Simulation summary

formula	space group	case	functional	remark	result	experiment
CaMg2As2	P-3m1	at 1 GPa	GW (G₀W₀@PBE)	-	computed smallest direct gap 2.556 eV	-
vacancy-ordered double perovskite cesium tellurium iodide	-	(001) biaxial strain, ε<sub>∥</sub> = +2.4%, ε<sub>⊥</sub> = 0	optB86b-vdW	-	computed smallest direct gap 1.615 eV	-
ordered CdTe<sub>0.5</sub>Se<sub>0.5</sub>	Cm	-	PET-OMAD-S (machine-learned potential)	-	enthalpy of formation -0.46 eV per atom	-
AlIrAgCu	P3m1	lattice parameters set to RuIrAgCu values	PBEsol	-	average distance from each atom to its closest neighbor 2.585 angstrom; ⟨d⟩ from the Al site to its 12 NNs 2.627 angstrom	-
ScGaN2	R-3m	+0.5% biaxial strain in the (0001) plane	PBEsol	-	G<sub>H</sub> 101.2 GPa; Young's modulus (Voigt–Reuss–Hill average) 261.9 GPa; elastic tensor component C<sub>11</sub> 416.2 GPa; elastic tensor component C<sub>12</sub> 130.5 GPa; elastic tensor component C<sub>13</sub> 99.50 GPa	-
ordered Hf<sub>0.5</sub>Zr<sub>0.25</sub>Ti<sub>0.25</sub>N	I4/mmm	-	optB86b-vdW	-	electronic density of states near the Fermi level (within about 0.2 eV) 0.362 states/eV per atom	-
NaCl-type cesium fluoride	-	at 2 gigapascals	PBEsol	-	computed smallest direct gap 5.484 eV	-
AlB2-type tantalum diboride	P6/mmm	sheared by +3.6% between the [1-100] and [0001] axes	PBEsol	without LO-TO splitting	top zone-centre optical mode 816 1/cm	-
LaIr2	Fd-3m	-	PBEsol	without LO-TO splitting	top zone-centre optical mode 202 1/cm	-
CsO<sub>3</sub>Cl	R3m	-	PBEsol	-	orientationally averaged effective hole mass (harmonic average) 2.986 mₑ	-
RhMg	Pm-3m	lattice parameters set to RhAl values	PBEsol	doubtful	electronic density of states near the Fermi level (within about 0.2 eV) 0.528 states/eV per atom; mean Fermi velocity ⟨v<sub>F</sub>⟩ 6.754 10⁵ m/s	-
antifluorite lithium oxide	-	-	PET-OMAD-S+D3(BJ) (machine-learned potential)	-	mean κ<sub>lat</sub> (T = 300 K) 27.53 W/m·K; orientation-averaged phonon thermal conductivity at 300 K for isotopically pure material 28.72 W/m·K	-
Hf<sub>2</sub>Ge	I4/mcm	-	PET-OMAD-S (machine-learned potential)	-	bulk modulus K 122 GPa	-
AuPd<sub>2</sub>InSn<sub>2</sub>	P-3m1	-	r2SCAN	-	out-of-plane (c-axis) ρλ product 10.76 10⁻¹⁶ Ω m²	-
AlB<sub>3</sub>N<sub>4</sub>	P-43m	-	GW (G₀W₀@PBEsol)	-	computed band gap 5.14 eV	-
ZrScN2	Pmmn	2 + 2 superlattice	r2SCAN	-	enthalpy of formation -2.11 eV per atom	-
4H-ZnS	P63mc	-	GLLB-SC	-	orientationally averaged effective hole mass (harmonic average) 0.449 mₑ	ZnS (phase not stated): hole mass 0.57 m_e (weighted average)
SiOs	Pm-3m	-	rev-vdW-DF2	-	bulk modulus K 288 GPa	-
zinc-blende boron phosphide	F-43m	-	MS2	-	volume 11.6 Å³ per atom	volume 11.77 Å³/atom (diffraction)
TaMo2	Fmmm	-	PBEsol	-	volume 16.0 Å³ per atom	-
HfMg<sub>2</sub>B<sub>6</sub>	R-3m	-	PBEsol	-	enthalpy of formation -0.39 eV per atom	-
NaCl-type rubidium iodide	-	at 1 gigapascals	HSE06	-	computed band gap 5.20 eV	RbI (rocksalt, Fm-3m) at ambient pressure: band gap 6.1 eV
AlAg	R-3m	-	r2SCAN	-	electronic density of states near the Fermi level (within about 0.2 eV) 0.293 states/eV per atom; mean Fermi velocity ⟨v<sub>F</sub>⟩ 10.53 10⁵ m/s; direction-averaged Drude plasma frequency 8.034 eV; ab-plane unscreened plasma frequency 8.468 eV; c-axis unscreened plasma energy 7.085 eV; orientationally averaged ρλ figure of merit 9.134 10⁻¹⁶ Ω m²	-
Ga<sub>3</sub>P<sub>2</sub>N	I-4m2	-	PET-MAD-S 1.6 (machine-learned potential)	-	volume 16.9 Å³ per atom	-
RuZr<sub>3</sub>N<sub>4</sub>	I4/mmm	-	MACE-MPA-0 (machine-learned potential)	without LO-TO splitting	top zone-centre optical mode 357 1/cm	-
rock-salt KBr	Fm-3m	-	PBEsol	-	computed band gap 4.33 eV	band gap 7.5 eV
In<sub>2</sub>AlP<sub>2</sub>Sb	I-4m2	-	PBEsol	-	average electron effective mass 0.06 mₑ	-
CsZnCl3	Pm-3m	-	PBEsol+D3	-	average electron effective mass 0.21 mₑ	-
rock-salt sodium chloride	Fm-3m	biaxially strained by -1.5% in the (001) plane	HSE06	-	computed band gap 6.70 eV	unstrained NaCl (rock salt, Fm-3m): band gap 8.75 eV (mostly low-temperature values)
B1 calcium sulfide	-	biaxially strained by +0.8% in the (001) plane	PBEsol	-	volume 22.6 Å³ per atom	unstrained CaS (Fm-3m): volume 23.03 Å³/atom (diffraction)
2H-CuInO2	P63/mmc	-	revPBE	-	computed band gap 0.41 eV	-
fluorite-type platinum dialuminide	-	-	EAM (force field)	without LO-TO splitting	top zone-centre optical mode 245 1/cm	-